1. BiPdCa (space group Pnma), (100) facet, 7.4-Å-thick slab: DFT-HSE06 (remark: doubtful: it includes the strain energy of another functional's geometry) E_surf 0.86 J/m2
2. ordered Sn₀.₂₅Ge₀.₇₅Se₀.₈₇₅Te₀.₁₂₅ (space group Pm), neutral germanium-on-tin antisite defect (Ge(Sn)) (site 1 of 2), 32-atom supercell, referenced to the pure elements: r²SCAN+rVV10 defect formation enthalpy ΔHf 0.49 eV
3. kagome-staircase nickel orthovanadate: DFT-HSE06 heat of formation -2.04 eV/atom
4. MgZnO2 (space group Pmc21), (010) surface, 16.8 Å film: WC IP 5.05 eV
5. ReTl₂Cl₆ (space group Fm-3m), (111) facet, 16.9-Å-thick slab: BLYP (remark: not the ground state) net spin moment 0.33 μB/atom
6. gallium(III) arsenide (space group P4₂/mnm): Tersoff (force field) volume per atom 23.9 Å^3/atom [experiment: GaAs (F-43m): volume 22.59 Å³/atom (diffraction)]
7. GaIn₅P₃As₃ (space group Pm), neutral phosphorus monovacancy (V(P)) (site 1 of 3), 24-atom supercell, referenced to the pure elements: DFT-PBEsol defect formation enthalpy ΔHf 2.21 eV
8. ordered LiSi₀.₅Ge₁.₅As₃ (space group P1): DFT-r2SCAN aggregate shear-wave velocity VS 2.519 km s⁻¹, Debye temperature from elastic wave velocities 295.1 K
9. lead(IV) oxide (space group Pnma), gallium on the lead site (Ga(Pb)), 1 in every 8 substituted: DFT-r2SCAN average DOS within approximately ±0.4 eV of the Fermi level 0.711 states/eV per atom
10. AgPd₃Ca₂As₄ (space group P-4m2): DFT-r2SCAN a 4.343 Å, c-axis lattice parameter 10.38 Å
11. Ta (space group Im-3m): mBEEF average DOS within approximately ±0.4 eV of the Fermi level 1.327 states/eV per atom
12. ordered Hf₀.₅Ti₁.₅CN (space group P4mm), (110) facet, 10.9-Å-thick slab: vdW-DF-C09 average DOS within approximately ±0.2 eV of the Fermi level 0.272 states/eV per atom